crystal  space group  case  expt.  method  remark  result
fcc nickel  -  -  a = 3.524 Å (fcc), density 8.8 g/cm³ (fcc, 298 K)  DFT-PBE  -  a-axis lattice constant 3.517 Å; density 8.962 g/cc; mean distance to the closest neighbouring atom 2.487 Å; mean Ni–neighbor distance (12 nearest neighbors) 2.487 Å
Cd2Zn3S4Se  R3m  -  -  DFT-PBEsol  -  ΔH_f -0.70 eV/atom
Na₃HF₂  C2/m  -  -  SevenNet-l3i5 (machine-learned potential)  -  V/N 13.1 Å3/atom
MoW3Se6Te2  -  sheet  -  HSE06@PBE  doubtful  ionization potential (IP) 4.95 eV
NiCo₂Ti₃Ge₃  Amm2  -  -  SevenNet-0 (machine-learned potential)  -  bulk modulus B_0 159 GPa
silicon(IV) oxide  I4̄  (110) face, 12.5 Å thin film  SiO2 (amorphous): ionisation energy 9.4 eV  DFT (r2SCAN)  -  ionization potential (IP) 8.45 eV
ZnAg₂Li  Fm3̄m  -  -  DFT-PBEsol  -  a-axis lattice constant 6.207 Å; density 8.001 g/cc; mean distance to the closest neighbouring atom 2.688 Å; mean Zn–neighbor distance (8 nearest neighbors) 2.688 Å
KFe2As2  I4/mmm  (101) surface, 7.1 Å film  -  DFT-PBEsol  -  workfunction 3.98 eV
ordered GaAs₀.₅Sb₀.₅  P3m1  (112̄0) face, 6.3 Å thin film  bulk GaAs0.5Sb0.5 (alloy, F-43m): band gap 0.81 eV  hybrid DFT (HSE06)  -  computed lowest direct bandgap 1.604 eV
SnPb3C2Ge2  P3m1  (11-20) surface, 10.3 Å film  -  DFT (r2SCAN)  -  density of states N(E) averaged over approximately E_F ± 0.2 eV 0.275 states/eV per atom
TiZr₂HfN₄  Pmm2  neutral V(N) center (site 2 of 4), 32 atoms per supercell, pure elements as reference  -  DFT-PBEsol  -  ΔE_f 3.47 eV
Zn4SiGe3N8  P1  -  -  DFT-PBE  -  bulk modulus B_0 154 GPa
VTiGe₄  F222  -  -  DFT-PBEsol  -  ΔH_f -0.38 eV/atom
half-Heusler MnNiSb  F4̄3m  Cu(Ni) center, doped with 25% copper  -  AM05  doubtful: the average over energy may be far from the value at the Fermi level itself, and can even change the other way  spin polarization around the Fermi energy 31.19 %
AgAu  R3̄m  (112̄0) face, 5.8 Å thin film  -  DFT-PBEsol  -  computed band gap E_g 0.00 eV
SnInCu₂Au₂  I4mm  -  -  DFT-PBEsol  -  density of states N(E) averaged over approximately E_F ± 0.2 eV 0.296 states/eV per atom
Hg₂Ca₃  -  (100) surface slab, ≈8-Å-thick layer  -  DFT-PBEsol  -  a-axis lattice constant 4.167 Å; cell length b 8.367 Å; mean distance to the closest neighbouring atom 3.086 Å; separation of the outermost nuclei along the surface normal 6.678 Å
Sn₂NbS₆  P3̄m1  Se(S) center (site 1 of 3), 1 of 24 replaced  -  MACE-MPA-0 (machine-learned potential)  doubtful: it includes the strain energy of another functional's geometry  substitution energy 0.17 eV
ordered Ge₀.₅Si₀.₅O₂  C222₁  In(Ge) center, 1 of 4 replaced  -  DFT (r2SCAN)  -  net spin magnetization integrated over the cell 1 Bohr magnetons; highest spin moment of any atom 0.184 Bohr magnetons
α-germanium  -  (111) face, film thickness: 16.6 Å, termination: H  -  HSEsol  -  EA 4.04 eV
cobalt monoboride  Pnma  (001) face, 5.9 Å thin film  -  DFT-PBE  -  density of states N(E) averaged over approximately E_F ± 0.2 eV 0.901 states/eV per atom
Ca₆N₂SbAs  Fm3̄m  -  -  DFT (LDA)  -  hole effective mass (harmonic mean over directions) 0.169 m_0
boron nitride  P6̄m2  ultrathin sheet, 5 layers thick  BN (hexagonal (layered), P63/mmc): smallest direct gap 6.42 eV (film, 300 K, photocurrent excitation spectroscopy)  rev-vdW-DF2  -  computed lowest direct bandgap 4.430 eV
GeSi5C5Sn  P3m1  Bi substituting for Si (site 1 of 5), 1 in 20  -  DFT (LDA)  doubtful: it includes the strain energy of another functional's geometry  substitution energy 5.03 eV
Zn₃Cd₂MgO₆  R3  Y(Cd) center (site 2 of 2), 1 of 4 replaced  -  DFT-PBE  -  a-axis lattice constant 5.980 Å; c lattice constant 16.19 Å; average distance from the dopant site to its 4 nearest neighbors 2.177 Å; per-atom volume change ΔV/V_0 1.016 %
zinc monoxide  F4̄3m  -  ZnO (P63mc): volume 11.90 Å³/atom (298 K, diffraction)  DFT (r2SCAN)  -  V/N 11.8 Å3/atom
AgCuAu₂Na₁₂O₈  Amm2  -  -  DFT (r2SCAN)  -  ΔH_f -1.19 eV/atom
HP3-silicon(IV) sulfide  -  -  volume 21.34 Å³/atom (diffraction)  SevenNet-l3i5+D3(BJ) (machine-learned potential)  -  V/N 21.3 Å3/atom
A15 Ta3Au  Pm-3n  -  -  DFT-PBE  doubtful  density of states N(E) averaged over approximately E_F ± 0.4 eV 1.088 states/eV per atom
Hg₃Cd₂Se₂Te₃  Imm2  (100) face, 9.0 Å thin film  -  MACE-MPA-0 (machine-learned potential)  -  surface energy 0.11 J/m^2
W₂MoNbSe₈  Pmm2  -  -  rVV10  -  density of states N(E) averaged over approximately E_F ± 0.4 eV 0.368 states/eV per atom; formation energy referenced to the Pmm2 phases of NbW₃Se₈ and NbMo₃Se₈ 0.890 meV per atom
Ga₂In₃AlSb₆  P1  -  -  DFT (r2SCAN)  -  mean Al–neighbor distance (4 nearest neighbors) 2.694 Å